DFT results

At the PBEsol level, a sheet of GeS shows an ionization potential of 5.12 eV.

According to PBE, Cr3Si-type Nb₃Pt has a formation energy of -0.42 eV per atom.

At the PBE level, sulfur incorporated on the boron sublattice (9-fold site) in BNbRu in No. 189 (doped with 16.7% sulfur) shows a lattice constant a of 6.283 Å, a lattice constant c of 3.338 Å, a mean distance from the doped site to its 9 nearest neighbours of 2.558 Å and a change in volume per atom of 2.782 %.

At the LDA level, anti-CdI2-type OTi₂ (remark: doubtful: it includes the strain energy of another functional's geometry) shows a formation energy of -2.11 eV per atom.

At the AM05 level, a (100) slab of ordered W₀.₅Mo₀.₅Si₂ (~8 Å thick ({001} of the parent tetragonal lattice)) shows a work function of 4.36 eV.

According to PW91, C40 MoSi₂ (0001) (thickness t = 11.0 Å) (remark: doubtful: it includes the strain energy of another functional's geometry) has a surface energy of 1.96 J/m².

At the PBEsol level, the (010) surface of Ca2Cu in Pnma (8.3 Å film) shows a mean distance to the nearest neighbour of 2.747 Å, a distance between the film's outermost nuclei of 6.196 Å and a shortest distance between two atoms of 2.426 Å.

At the LDA level, a sheet of BiSbSe2Te in R-3m (2 layers) shows a calculated smallest direct gap of 0.423 eV. In experiments on bulk BiSbSe2Te (alloy, R-3m), the band gap is 0.16 eV (300 K, onset of infrared transmittance).

At the PET-OMAD-S (machine-learned potential) level, ordered MgSn₀.₅Si₀.₅N₂ in No. 82 shows an elastic constant C44 of 113.1 GPa, a Poisson's ratio (Hill average) of 0.293, a longitudinal speed of sound in a polycrystal of 7.529 km/s, a transverse speed of sound in a polycrystal of 4.070 km/s and an elastic Debye temperature of 586.7 K.

At the PBE level, a neutral phosphorus antisite on the arsenic site in ordered In₀.₅Al₀.₅As₀.₅P₀.₅ in No. 25 (32-atom cell, chemical potentials of the pure elements) (remark: doubtful: it includes the strain energy of another functional's geometry) shows a formation energy of -0.24 eV.

According to rev-vdW-DF2, a freestanding sheet of GeSSb₂Te₃ in No. 160 (layer number N = 1) (remark: doubtful) has an ionization potential of 4.56 eV.

According to PBE, IrRu (112̄0) in No. 187 (thickness t = 5.4 Å) (remark: doubtful: it includes the strain energy of another functional's geometry) has a surface energy of 3.33 J/m².

According to r2SCAN+SOC, a neutral Ti vacancy in WTiCAl in R3m (28-atom cell) has a density of states within about 0.4 eV of the Fermi level of 0.443 states/eV per atom.

According to PBE, a neutral missing arsenic atom in ordered NiAs₀.₅Sb₀.₅ in No. 187 (32-atom cell, chemical potentials of the pure elements) has a formation energy of 1.48 eV.

According to PBE, a (101̄0) slab of AuSn (thickness: approx. 8 Å) has a density of states within about 0.2 eV of the Fermi level of 0.491 states/eV per atom.

At the PBEsol level, AlInN₆Sc₄ in No. 12 shows a formation energy of -1.50 eV per atom.